First-principles data

1. Se (R-3): rVV10 (remark: without LO-TO splitting) ω_max(Γ) 204 cm-1; vs experiment: Se (P3221): highest zone-centre phonon = 237 cm⁻¹ (Raman-active A1 mode)
2. SrAuP (P63/mmc): r²SCAN (remark: without LO-TO splitting) ω_max(Γ) 207 cm-1